{"compound": "smithite AgAsS₂", "method": "G0W0@r2SCAN", "calculated band gap by G0W0 [eV]": 2.28, "measured": "band gap 1.95 eV (powder, diffuse reflectance absorption edge)"}